With GGA-PBEsol, we obtain for Heusler Co2ZrSn (Fm-3m) an incompressibility of 175 GPa.

With HSE, we obtain for GaAlI₄ (I4₁/a) a calculated band gap Eg of 3.00 eV.

Calculations on Fe₃Ga₂ (I4/mmm) with r²SCAN yield a crystal density of 8.05 g/cc, an energy above the lowest-energy combination of other phases of 67 meV/atom, an atomization energy per atom of 3.99 eV atom⁻¹ and a density of states at the Fermi energy of 0.47 per eV per atom.

With r2SCAN+DMFT at 600 K with a fixed double counting, paramagnetic, we obtain for MnSiN2 (I-42d) (double counting: fixed, bands: r2scan, kelvin: 600) an energy gap from paramagnetic DMFT of 1.9 eV, a maximum single-axis long-lived local moment of the paramagnetic phase from DMFT of 4.52 μ_B and a max. local √⟨m_z²⟩ (DMFT) of 4.57 μ_B. Experiment gives MnSiN2 (Pna21) a band gap of 3.5 eV (powder, diffuse reflectance).

With r²SCAN, we obtain for Mn₂Co₄Ga (R3̄m) an atomic volume of 11.5 Å³ per atom.

With r²SCAN, we obtain for the (150) facet of V₆Fe₁₂Ga₅Ge (Cmmm) an E_surf of 2.34 J/m2.

With r²SCAN, we obtain for Y₄BiO₄I (Cmmm) an incompressibility of 78 GPa.

Calculations on Mn₃Fe₉O₁₆ (P2₁/m) with r2SCAN+U yield an atomic volume of 11.0 Å³ per atom.

With r2SCAN+rVV10, we obtain for ScAlZrSe₅ (C2/m) an atomic volume of 25.2 Å³ per atom.

Calculations on MgSc₂ON₂ (P2₁/m) with r²SCAN yield an incompressibility of 184 GPa.

With r²SCAN, we obtain for K2NaMnH6 (P-3m1) a crystal density of 1.66 g/cc, an energy above the lowest-energy combination of other phases of 16 meV/atom and an atomization energy per atom of 2.22 eV atom⁻¹.

With r²SCAN, we obtain for the (21̄1̄2) facet of Ge₂TeO₆ (P3̄1m) an E_surf of 0.63 J/m2.

With r2SCAN+U, we obtain for BaAg₂MnO₆ (P1̄) (remark: the magnetic order is undecided) a net magnetization of 0.30 Bohr magnetons per atom.

Calculations on Sm2ScCoNiSi3 (Cmc21) with r²SCAN (remark: 4f moments left out) yield a net magnetization of 0.00 Bohr magnetons per atom.

Calculations on RuS₆ (P2₁/c) with optB86b-vdW yield a net magnetization of 0.00 Bohr magnetons per atom.

With r²SCAN, we obtain for Ba₃Sn₃Bi₄ (Cm) a calculated band gap Eg of 0.00 eV.